Computed values

GGA-PBEsol run on Sr2SeH2 (I4/mmm), +6.75% [110]/[001] shear strain (remark: without LO-TO splitting) finished: highest phonon wavenumber at q = 0 (without LO–TO splitting) = 934 1/cm
DFT-LDA run on AuCaAs (P6_3mc) finished: formation energy = -0.9 eV/atom
CHGNet 0.3.0 (machine-learned potential) run on SrNiSi (P4/nmm), +1% biaxial strain in the (001) plane, other dimensions held (remark: doubtful: it relaxed to a cell whose proportions differ from the given one's by over 8%) finished: softest optical mode frequency at q = 0 (negative if unstable) = -108.3 1/cm
r2SCAN meta-GGA run on ordered Na0.5Li0.5MgBN2 (C222) finished: density = 1.913 g/cm3, average nearest-neighbor distance = 1.661 Å, lattice parameter along the a axis = 5.538 Å, b-axis lattice constant = 8.838 Å, c lattice constant = 5.539 Å, mean Li–neighbor distance (4 nearest neighbors) = 2.042 Å
GGA-PBEsol run on BiCdInCl6 (P312) finished: ΘD (elastic) = 127.8 K
GGA-PBEsol run on K2Mg3SnP4 (C222) finished: conduction-band effective mass = 0.29 m_0
GGA-PBEsol run on GaInBP3 (P6_3mc) (remark: without LO-TO splitting) finished: highest phonon wavenumber at q = 0 (without LO–TO splitting) = 677 1/cm
GGA-PBEsol run on YBaS2F (P4/mmm) finished: conduction-band effective mass = 0.35 m_0
TM run on Y4Te3Se2S2 (C2) finished: cell volume per atom = 28 Å3/atom
r²SCAN+D3(BJ) run on ordered WSe0.75S0.75Te0.5 (P1) finished: reciprocal of the direction-averaged inverse hole effective mass = 0.860 m_0, highest Gamma-point phonon wavenumber of the calculated cell = 398.6 1/cm, mixing enthalpy with respect to Cm W2S3Te and Cm W2Se3Te = 10.55 meV/atom
GGA-PBEsol run on ZnPb3S3Se (P3m1) finished: orientationally averaged electronic relative permittivity εr,∞ = 8.032, static refractive index n(0) averaged over directions = 2.834
r2SCAN meta-GGA run on MoLa3O6 (R-3) (remark: not the ground state; doubtful: two programs disagree under PBEsol) finished: highest spin moment of any atom = 2.014 μB
r2SCAN meta-GGA run on ordered AgInSe1.5S0.5 (Pm), -1% uniaxial deformation along [010] finished: cell volume per atom = 27 Å3/atom
TM run on GeGaAsSe (P3m1), in the unit cell of GeGaAsS finished: computed band gap = 0.4 eV
PET-MAD-S 1.6 (machine-learned potential) run on ordered ZnS0.6Se0.4 (R3m) finished: formation energy = -1.0 eV/atom
r2SCAN meta-GGA run on In3NaP2Te2 (P-4m2) finished: computed minimum vertical band gap = 0.866 eV
r²SCAN+rVV10 run on InZrSe (P4/nmm) finished: density of states within about 0.2 eV of the Fermi energy = 0.449 states/eV per atom
HSE06+D3 run on ordered W0.5Mo0.5Se2 (Cm), P = 4 GPa finished: softest optical mode frequency at q = 0 (negative if unstable) = 109.0 1/cm
r2SCAN meta-GGA run on Al5BN6 (P31m), +1% uniaxial deformation along [0001] finished: lattice parameter along the a axis = 5.227 Å, c lattice constant = 4.876 Å, density = 3.307 g/cm3, average nearest-neighbor distance = 1.766 Å, shortest B–neighbor distance in the first coordination shell = 1.615 Å, maximum distance from B to its first-shell neighbors = 1.646 Å
v2-sregTM run on FeIr5 (Cmmm), +1.2% uniaxial strain along [100] finished: magnetization M = 0.0 μB/atom
GGA-PBEsol run on sodium ozonide (Imm2) finished: cell volume per atom = 13 Å3/atom; vs observed: volume = 13.33 Å³/atom (diffraction)
optB88-vdW run on TeSe2 (C2/m), uniaxial [001] strain of +2%, laterally clamped finished: softest optical mode frequency at q = 0 (negative if unstable) = -70.88 1/cm
GGA-PBEsol run on ordered MgSi0.75Ge0.25N2 (P1), +1.2% uniaxial deformation along [010] (remark: without LO-TO splitting) finished: highest phonon wavenumber at q = 0 (without LO–TO splitting) = 915 1/cm
HSE06 hybrid DFT run on CuCrSe4 (P2/m), in the unit cell of CrAuSe4 finished: computed band gap = 0.3 eV
r2SCAN meta-GGA run on Pd6ScSb (P4/mmm) finished: density of states within about 0.2 eV of the Fermi energy = 0.334 states/eV per atom
r2SCAN meta-GGA run on Na2RbP (R-3m) finished: reciprocal of the direction-averaged inverse hole effective mass = 0.401 m_0
DFT-LDA run on AgScS2 (P-3m1) finished: C13 = 68.03 GPa, C33 = 163.3 GPa, C44 = 16.07 GPa, VRH Poisson's ratio = 0.364, vL (polycrystal) = 5.125 km/s, transverse elastic wave velocity in the polycrystal = 2.368 km/s
bond-order (force field) run on ordered Cd0.4Zn0.6Te (I-4m2), +3.6% [100]/[001] shear strain finished: strain energy = 3.397 meV/atom, τ = 0.999 GPa
EAM (force field) run on Ti4NiAg (Cmmm) (remark: doubtful: it relaxed to a cell whose proportions differ from the given one's by over 8%; without LO-TO splitting) finished: highest phonon wavenumber at q = 0 (without LO–TO splitting) = 282 1/cm
HSE06 hybrid DFT run on SnAgCuY2 (Amm2) finished: formation energy = -0.5 eV/atom
HSE06 hybrid DFT run on Ir2YCa (P4/mmm) (remark: without LO-TO splitting) finished: highest phonon wavenumber at q = 0 (without LO–TO splitting) = 275 1/cm
CAM-B3LYP run on B2NAs (P-4m2), +0.8% uniaxial strain along [001] finished: computed band gap = 3.9 eV